DFT results

When intermetallic NbAg (#221) is calculated with r2SCAN+rVV10, the volume is 17.7 Å³/atom.

We ran LDA on Si and found that its Poisson's ratio (Hill average) is 0.235, its Vickers hardness (empirical estimate) is 9.380 GPa, its longitudinal speed of sound in a polycrystal is 8.717 km/s, its transverse speed of sound in a polycrystal is 5.129 km/s and its elastic Debye temperature is 626.1 K. When it is measured, the Poisson's ratio is 0.28 (298 K), the microindentation hardness is 1150 kgf/mm², the longitudinal speed of sound is 8.43 km/s (approximate), the transverse speed of sound is 5.4 km/s and the Debye temperature is 625 K (approximate value).

When Si$_{2}$GeO$_{6}$ (#21) ((100)-plane biaxial strain: +1%) is calculated with PBEsol, the longest distance from Ge to its first shell of neighbours is 1.737 Å and the strain normal to the (100) plane is -0.980 %.

When the cobalt nickel silicide Co$_{3}$NiSi$_{8}$ (#47) ((001)-plane biaxial strain: +1%) is calculated with PBEsol (remark: doubtful: the average over energy may be far from the value at the Fermi level itself, and can even change the other way), the density of states within about 0.4 eV of the Fermi level is 0.268 states/eV per atom.

When SrPbZrRuO6 (Pmmm) is calculated with PBE, the density of states within about 0.2 eV of the Fermi level is 0.484 states/eV per atom.

When Ca2HgGa2O6 (R-3m) is calculated with MACE-MPA-0 (machine-learned potential), the formation energy is -1.79 eV/atom.

We ran GFN1-xTB (tight binding) on Ge$_{13}$C$_{3}$ (#8) (remark: doubtful: it relaxed to a cell whose proportions differ from the given one's by over 8%) and found that its shear modulus (Hill average) is 33.21 GPa, its Young's modulus (Hill average) is 87.61 GPa, its Poisson's ratio (Hill average) is 0.319, its Vickers hardness (empirical estimate) is 5.014 GPa, its longitudinal speed of sound in a polycrystal is 4.948 km/s and its transverse speed of sound in a polycrystal is 2.550 km/s.

We ran PBE on ordered PbS$_{0.5}$Se$_{0.5}$ (#166) ((0001)-plane biaxial strain: +1.5%) and found that its energy relative to the unstrained cell is 2.826 meV/atom and its mean in-plane stress, positive in tension is 1.089 GPa.

When La$_{2}$Si$_{2}$O$_{7}$ (#11) is calculated with r²SCAN, the lowest optical phonon at the zone centre (negative if imaginary) is 57.05 cm⁻¹, the mean electronic relative permittivity is 3.144 and the long-wavelength refractive index (mean over directions) is 1.773. Experimentally, La2Si2O7 (phase not stated) has a refractive index of 1.752 (at 589 nm, least principal value).

When the vanadium tungsten oxide VWO$_{5}$ (#9) is calculated with PBE, the density is 6.561 g/cm³, the mean distance to the nearest neighbour is 1.820 Å, the lattice constant a is 12.48 Å, the lattice constant b is 4.843 Å, the lattice constant c is 5.417 Å and the β of the conventional cell is 103.2 °.

When AlNb$_{2}$C MAX phase ((11$\bar{2}$0)-plane biaxial strain: +1.6%) is calculated with PBE, the computed band gap is 0.00 eV. Measurements on unstrained AlNb2C (P63/mmc) find a band gap of 0 eV (a metal, no gap).

We ran PBE on the cesium copper chloride CsCu$_{2}$Cl$_{3}$ (#63) (remark: doubtful) and found that its hole mass (harmonic mean over directions) is 4.739 m_e.

When AlP (P63mc) (at 10 GPa) is calculated with PBE, the static dielectric constant is 10.1. Experimentally, AlP (zincblende, F-43m) at ambient pressure has a static permittivity of 9.8.

We ran PBEsol on YSc2Al3N6 (C2/m) (-1% biaxial strain in the (001) plane) (remark: without LO-TO splitting) and found that its highest zone-center phonon is 708 cm-1.

When B2 RuTi (Pm-3m) is calculated with r²SCAN, the volume is 14.4 Å³/atom. As measured, RuTi (Pm-3m) has a volume of 14.47 Å³/atom (diffraction).

When CuAu-ordered AlGaAs2 (P-4m2) (-1% uniaxial strain along [100]) is calculated with LDA, the volume is 22.0 Å³/atom.